Computed values

r2SCAN meta-GGA predicts that Pb2STe in R-3m, No. 166 has a volume of 30.5 Å^3/atom. DFT (PBEsol) gives zinc-blende BeS in F-43m (+2.4% uniaxial strain along [111]) a volume of 14.5 Å^3/atom. PET-OMAD-S (machine-learned potential) predicts that Ba2SrHg3 in P-3m1, No. 164 has a volume of 32.9 Å^3/atom. PET-MAD-S 1.6 (machine-learned potential) gives cubic BAs in F-43m, No. 216 (uniaxially strained by +1.2% along [111]) a volume of 13.8 Å^3/atom. Experiment gives unstrained BAs (F-43m) a volume of 13.63 Å³/atom (diffraction). DFT (PBEsol) predicts that CdTe has a volume of 34.2 Å^3/atom. When CdTe (F-43m) is measured, the volume is 34.01 Å³/atom (diffraction). PET-OMAD-S (machine-learned potential) predicts that CsCl-type RbI in Pm-3m has a volume of 41.2 Å^3/atom. Experimentally, RbI (Fm-3m) has a volume of 49.21 Å³/atom (diffraction). EAM (force field) predicts that MoTaW2 in P4mm, No. 99 has a volume of 16.3 Å^3/atom. vdW-DF-cx predicts that PbS in P63/mmc has a volume of 31.7 Å^3/atom. When PbS (Fm-3m) is measured, the volume is 26.15 Å³/atom (diffraction). PET-OMat-S (machine-learned potential) gives AgRu3 in I4/mmm, No. 139 a volume of 14.6 Å^3/atom. PET-OMAD-S (machine-learned potential) gives ZrNb2B6 in R-3m, No. 166 a volume of 9.4 Å^3/atom. DFT (PBEsol) predicts that Ba4Cl5F3 in P-43m, No. 215 has a volume of 27.5 Å^3/atom. DFT (PBEsol) gives 2H-SiC in P63mc (at 4 GPa) a volume of 10.2 Å^3/atom. As measured, SiC (P63mc) at ambient pressure has a volume of 10.34 Å³/atom (diffraction).